Computed values

Compound & Symmetry & Case & Method & Remark & Result & experimental value \\
\hline
(0001) YCdGaGe surface & P$\bar{3}$m1 & - & DFT (r2SCAN) & - & surface formation energy 0.7 J/m^2 & - \\
MnCo5Pt4 & C2/m & (510) surface, slab: large & RPBE & - & RPBE ΔE$_{ads}$(*O) 0.03 eV & - \\
Li$_6$Mg$_2$Cd$_3$ZnTe$_6$Br$_6$ & Pm & - & DFT (r2SCAN) & - & magnetic moment per atom 0.0 μB per atom & - \\
Ca2CoMnSi2O10 & P-1 & - & hybrid DFT (HSE06) & - & magnetic moment per atom 0.0 μB per atom & - \\
(201) LiCuSnTe$_2$ surface & Pnma & - & r²SCAN+rVV10 & - & surface formation energy 0.4 J/m^2 & - \\
Na2Ba3Sr3Ca2B6N12 & P-1 & - & hybrid DFT (HSE06) & - & theoretical band gap 3.3 eV & - \\
Rb$_3$Sc$_2$AlF$_{12}$ & P$\bar{1}$ & - & DFT (r2SCAN) & without LO-TO splitting & highest optical phonon frequency at Γ 672 1/cm & - \\
Be2GaSi2N5 & P21 & - & DFT (r2SCAN) & - & compression modulus 225 GPa & - \\
Mg$_5$Cd$_3$Hf$_4$O$_{16}$ & C2 & - & DFT (r2SCAN) & - & compression modulus 144 GPa & - \\
BaSr$_4$Si$_2$Se$_4$ & P2$_1$/m & - & DFT (r2SCAN) & - & volume per atom 31 Å3/atom & - \\
Ge$_4$Te$_5$ & P$\bar{3}$m1 & - & r²SCAN+D4 & - & volume per atom 27 Å3/atom & - \\
Mn$_{11}$Fe$_2$Co$_{25}$ & P$\bar{1}$ & - & DFT (r2SCAN) & - & compression modulus 170 GPa & - \\
MgSi$_2$C$_2$ & R$\bar{3}$m & - & hybrid DFT (HSE06) & - & theoretical minimum direct band gap 3.21 eV & - \\
Hf$_6$NTe$_2$ & P2$_1$2$_1$2 & spin polarization neglected & DFT (r2SCAN) & - & volume per atom 22 Å3/atom & - \\
HfZr4N6 & C2/m & (131) surface & DFT (r2SCAN) & - & WF 2.5 eV & - \\
Cu$_2$HgO$_4$ & Pbcm & - & hybrid DFT (HSE06) & - & theoretical minimum direct band gap 1.56 eV & - \\
CuPt-ordered GaAlAs2 & R3m & - & hybrid DFT (HSE06) & - & theoretical band gap 1.8 eV & - \\
Mg$_{12}$Pt$_{11}$Zn$_4$ & R$\bar{3}$m & spin polarization neglected & DFT (r2SCAN) & - & mass per unit volume 10.17 g/cc; atomisation energy per atom 3.96 eV/atom; electronic density of states at the Fermi level N(E$_F$) 0.289 per eV per atom & - \\
(C2F4)5(C2IF3) & P1 & - & hybrid DFT (HSE06) & - & theoretical band gap 5.0 eV & - \\
OsW$_4$Te$_{11}$O$_{48}$ & P$\bar{1}$ & - & r²SCANh & - & theoretical band gap 1.2 eV & - \\
GaSBr & Pca2$_1$ & - & HSE06+D3 & - & magnetic moment per atom 0.0 μB per atom & - \\
(010) Na$_5$IO$_6$ surface & C2/m & - & DFT (r2SCAN) & - & ionisation energy 4.4 eV & - \\
majindeite (Mg$_2$Mo$_3$O$_8$) & - & - & hybrid DFT (HSE06) & - & theoretical minimum direct band gap 3.04 eV; theoretical SOC-corrected band gap 3.04 eV; mass per unit volume 5.46 g/cc & - \\
KHf$_2$N$_3$ & I4/mmm & - & r²SCANh & - & ΔH$_f$ -1.6 eV/atom & - \\
Mn$_3$FeAl$_2$Ta$_2$N$_8$ & Pc & neutral Ta-site vacancy, tantalum-rich environment & DFT (r2SCAN) & - & defect formation enthalpy ΔH$_f$ 4.8 eV & - \\
schmitterite (UTeO$_5$) & - & - & r²SCAN+D4 & - & ΔH$_f$ -2.4 eV/atom & formation enthalpy -1605 kJ/mol (298.15 K, National Bureau of Standards evaluation of thermochemical measurements) \\
LiTi$_{16}$Ta$_5$C$_{14}$O$_9$ & P31m & - & DFT (r2SCAN) & - & volume per atom 11 Å3/atom & - \\
PdAu$_7$ & I4/mmm & - & DFT (r2SCAN) & - & mass per unit volume 17.95 g/cc; energy relative to the most stable decomposition products -2 meV/atom; atomisation energy per atom 3.56 eV/atom; electronic density of states at the Fermi level N(E$_F$) 0.28 per eV per atom & - \\
MoP$_2$ & Pm & - & DFT-PBEsol & - & magnetic moment per atom 0.0 μB per atom & - \\
K5PS & P63/mmc & (10-10) surface & the study of adsorption in HSE06 (starting from r²SCAN+rVV10's structures) & at this coverage & H adsorption energy (HSE06) -0.25 eV & - \\
(101) Sb$_2$TeSe$_2$ surface & Pnma & - & r²SCAN+rVV10 & - & surface formation energy 0.3 J/m^2 & - \\
Ba$_3$SrGa$_2$Sb$_2$O$_{12}$ & Pn$\bar{3}$m & - & DFT (r2SCAN) & - & magnetic moment per atom 0.0 μB per atom & - \\